Crystal, Symmetry, System, expt., Method, Remark, Result
La₃YTi₄O₁₂, Im3̄m, -, -, PET-OMat-S (machine-learned potential), -, volume 12.3 Å³ per atom
Ba2MnNiO6, P4/mmm, -, -, DFT-r2SCAN, -, density of states within about 0.2 eV of the Fermi level 0.728 states/eV per atom; spin polarisation near the Fermi level -3.99 %; largest spin moment on one atom 2.763 μB
Si₅C₃, P4̄3m, "+3% biaxial strain parallel to (001), zero out-of-plane strain", -, non-SCC DFTB (tight binding), -, lowest optical phonon at the zone centre (negative if imaginary) 233.3 cm⁻¹
Hf₂HgN₂, P4mm, -, -, DFT-PBEsol, -, density of states within about 0.2 eV of the Fermi level 0.331 states/eV per atom
ZnAl2Se4, I-4, -3% uniaxial strain along [001], -, DFT-r2SCAN, without LO-TO splitting, top optical phonon 376 cm⁻¹
ε-Cu₃Sn, Pmmn, +1.2% biaxial strain parallel to (001), unstrained Cu3Sn (Pmmn): volume = 14.05 Å³/atom (diffraction), SevenNet-l3i5 (machine-learned potential), -, volume 14.5 Å³ per atom
SnMgSeTe, P3m1, -, -, DFT-PBE, -, volume 34.6 Å³ per atom
KYS₂, R3̄m, [11̄00] axis strained uniaxially by +3%, "KYS2 (R-3m): optical gap = 4.01 eV (at room temperature, from photoluminescence excitation spectra, on an Eu-doped single crystal)", GW (G0W0 from PBE), -, calculated band gap 3.84 eV
HfW, Pm3̄m, -, -, DFT-PBEsol, without LO-TO splitting, top optical phonon 160 cm⁻¹
HfTaC₂, Cm, -, "HfTaC2 (alloy, Fm-3m): Young's modulus = 559.3 GPa", PET-OMAD-S (machine-learned potential), -, shear modulus (Hill average) 168.0 GPa; Young's modulus (Hill average) 417.2 GPa; Poisson's ratio (Hill average) 0.242; longitudinal speed of sound in a polycrystal 5.969 km/s; transverse speed of sound in a polycrystal 3.484 km/s; elastic Debye temperature 509.7 K
TaVN₂, P6̄m2, "+2% biaxial strain parallel to (0001), zero out-of-plane strain", -, DFT-PBEsol, -, lowest optical phonon at the zone centre (negative if imaginary) 215.2 cm⁻¹
ilmenite CoMnO₃, -, -, "saturation moment per atom = 0.14 μB (ilmenite, approximate, per formula unit)", DFT-PBEsol, not the ground state, net moment 1.17 μB per atom
Pb2SnRuO6, P4/mmm, -, -, DFT-PBEsol, -, density 9.447 g/cm³; mean distance to the nearest neighbour 2.150 Å; lattice constant a 3.967 Å; lattice constant c 8.154 Å; mean distance from the Ru site to its 6 nearest neighbours 1.988 Å
ordered W₀.₅Mo₀.₅O₃, C2/m, -, -, DFT-PBE, -, highest zone-centre vibration of the computed cell 991.5 cm⁻¹; energy relative to the Cmm2 (form 1) structure 72.75 meV/atom
ordered AlSe₀.₇₅S₀.₂₅, Cm, -, -, rev-vdW-DF2, -, hole mass (harmonic mean over directions) 0.453 m_e
Li4ZrS3O, Cmc21, +1.6% uniaxial strain along [100], -, DFT-PBEsol, doubtful, mean electron mass 1.70 electron masses
ordered SnS₁.₆Se₀.₄, P3̄m1, "P3̄m1 ordering, 20% unlike pairs", -, DFT (LDA), -, volume 22.4 Å³ per atom
NiRu, P4/mmm, on the lattice of NiFe, -, DFT-PBEsol, -, elastic constant C13 371.0 GPa; elastic constant C33 564.9 GPa; elastic constant C44 273.5 GPa; largest spin moment on one atom 0.000 μB; Poisson's ratio (Hill average) 0.319; longitudinal speed of sound in a polycrystal 7.542 km/s
GeTe, F4̄3m, -, GeTe (Fm-3m): volume = 26.81 Å³/atom (diffraction), PET-OMAD-S (machine-learned potential), -, volume 36.1 Å³ per atom
SnO, Pmn21, -, SnO (P4/nmm): formation enthalpy = -1.455 eV/atom (298 K), DFT-r2SCAN, doubtful: it includes the strain energy of another functional's geometry, energy of formation -1.28 eV per atom
BaPI, Cc, +2.4% biaxial strain parallel to (010), -, DFT-PBE, -, lattice constant a 10.39 Å; lattice constant b 4.948 Å; lattice constant c 9.893 Å; density 4.351 g/cm³; mean distance to the nearest neighbour 2.884 Å; shortest distance from I to its first shell of neighbours 2.635 Å
WMo2, Fmmm, -, -, LAK, doubtful: it includes the strain energy of another functional's geometry, energy of formation 0.05 eV per atom
Ca₃PCl₃, Pm3̄m, -, volume = 26.22 Å³/atom (diffraction), DFT-PBEsol, -, volume 25.4 Å³ per atom
GeSe, -, "sheet, +0.5% biaxial strain in its plane", -, DFT-PBEsol, -, lowest optical phonon at the zone centre (negative if imaginary) 70.90 cm⁻¹